Calculated properties

We ran HSE06 hybrid DFT on Ra$_2$Sb$_2$Zn in Ibam and found that its theoretical band gap E$_g$ is 1.02 eV.
We ran HSE06 hybrid DFT on RbNaPb2Se3 in P-1 and found that its theoretical band gap E$_g$ is 1.68 eV.
When LaTiO2N in Ima2 is calculated with HSE06 hybrid DFT, the theoretical band gap E$_g$ is 2.26 eV.
When Ca$_2$Mn$_3$O$_8$ in C2/m is calculated with HSE06 hybrid DFT, the theoretical band gap E$_g$ is 3.49 eV.
When inverse perovskite lithium barium fluoride is calculated with G0W0 with spin-orbit coupling, the theoretical band gap E$_g$ is 10.83 eV. As measured, it has a band gap of 9.8 eV.
We ran HSE06 hybrid DFT on Au$_3$Bi$_2$NaRb$_2$ in C2/m and found that its theoretical band gap E$_g$ is 1.03 eV.
When HI$_5$O$_2$P$_2$ in P1 is calculated with HSE06 hybrid DFT, the theoretical band gap E$_g$ is 2.59 eV.
We ran HSE06 hybrid DFT on LaTaON2 in I212121 and found that its theoretical band gap E$_g$ is 1.85 eV. Experimentally, LaTaON2 (phase not stated) has an optical gap of 2.0 eV (powder, diffuse reflectance onset).
We ran HSEsol on aluminium phosphide in Cmc2$_1$ and found that its theoretical band gap E$_g$ is 2.50 eV. In experiments on AlP (zincblende, F-43m), the band gap is 2.45 eV (298 K, indirect).
When hexagonal gallium(III) nitride is calculated with DD-r2SCANH with spin-orbit coupling, the theoretical band gap E$_g$ is 3.75 eV. In experiments on GaN (P63mc), the band gap is 3.36 eV (hexagonal, 300 K).
We ran DFT (PBE) on As$_3$Fe$_2$Mn$_3$Ru in Amm2 and found that its theoretical band gap E$_g$ is 0.00 eV.
We ran r2SCAN+rVV10 on Br$_6$Ca$_2$Zr in P2$_1$/m and found that its theoretical band gap E$_g$ is 0.00 eV.
We ran r2SCAN meta-GGA on MgSb$_2$SiZr$_2$ in P$\bar{4}$m2 and found that its theoretical band gap E$_g$ is 0.00 eV.
We ran r2SCAN+U on FFeI in P4$_2$/mmc and found that its theoretical band gap E$_g$ is 2.90 eV.
We ran r2SCANh on yttrium oxyfluoride in P2$_1$/c (non-spin-polarized) and found that its theoretical band gap E$_g$ is 6.45 eV. Experiment gives YOF (R-3m) a band gap of 7.2 eV (powder).
We ran DFT (PBE) on CdF$_5$Lu in P6$_3$/mmc and found that its theoretical band gap E$_g$ is 3.76 eV.
When IRhTe in P3m1 is calculated with HSE06 hybrid DFT, the theoretical band gap E$_g$ is 0.60 eV.
We ran rev-vdW-DF2 on ITe$_3$Zr$_2$ in Pm and found that its theoretical band gap E$_g$ is 0.00 eV.
We ran HSE06 hybrid DFT on Al$_3$N$_5$ZnZr in R3m and found that its theoretical band gap E$_g$ is 2.93 eV.
We ran r2SCAN meta-GGA on B$_6$CrNb$_2$ in P6/mmm and found that its theoretical band gap E$_g$ is 0.00 eV.
We ran HSEsol on CsLu$_2$Se$_4$Tl in P2/m and found that its theoretical band gap E$_g$ is 2.00 eV.
We ran HSE06 hybrid DFT on BaYCuTe3 in Cmcm and found that its theoretical band gap E$_g$ is 1.22 eV.
We ran r2SCAN+U on Mn7In2O10 in R3m and found that its theoretical band gap E$_g$ is 0.00 eV.
When F$_4$PbPd in I4/mcm is calculated with HSE06 hybrid DFT, the theoretical band gap E$_g$ is 3.03 eV.